According to rVV10, C6H6AlIO2 (P-1) (at 0.5 GPa) has a V/N of 12 Å³ per atom.

According to rev-vdW-DF2, SnSTe (Aem2, #39) has a V/N of 27 Å³ per atom.

At the rVV10 level, C22Cl14 (C2/m, #12) shows a V/N of 18 Å³ per atom.

At the r2SCAN level, Zr6PdGa (Pm-3, #200) shows a V/N of 21 Å³ per atom.

At the r2SCAN level, Au8In2Bi (P-1, #2) (biaxially strained by +1.6% in the (100) plane) shows a V/N of 20 Å³ per atom.

According to r2SCAN, AgCuAl2Te4 (I-4) has a V/N of 29 Å³ per atom.

According to PET-OMat-S+D3(BJ) (machine-learned potential), ordered Bi2Te2Se0.5S0.5 (P2/m, #10) (-2.25% uniaxial deformation along [010]) has a V/N of 31 Å³ per atom.

At the PBEsol level, La4Bi3Te (Fmmm, #69) shows a V/N of 35 Å³ per atom.

According to r2SCAN, Sr2Sn3O8 (C2/m, #12) has a V/N of 15 Å³ per atom.

According to HISS, Hf2TiNi4Ge4 (Immm, #71) has a V/N of 14 Å³ per atom.

At the PBEsol level, Ti2Fe2In (P4/mbm, #127) shows a V/N of 15 Å³ per atom.

At the rev-vdW-DF2 level, Hf2Sn3S2Se8 (P3m1) (+3% biaxial strain in the (0001) plane) shows a V/N of 26 Å³ per atom.

At the PBEsol+U level, UPTe (P4/nmm, #129) (remark: doubtful) shows a V/N of 24 Å³ per atom. In experiments on UPTe (I4/mmm), the volume is 23.85 Å³/atom (diffraction).

At the PET-MAD-S 1.6 (machine-learned potential) level, Zn5CdS2Se4 (P1) shows a V/N of 23 Å³ per atom.

According to HSE06, Sr2AuAsO6 (C2/m, #12) (biaxially strained by -0.75% in the (010) plane) has a V/N of 13 Å³ per atom.

At the PET-OMat-S (machine-learned potential) level, W2Ir3Co3 (P-6m2) (+1.5% biaxial strain in the (11-20) plane) shows a V/N of 14 Å³ per atom.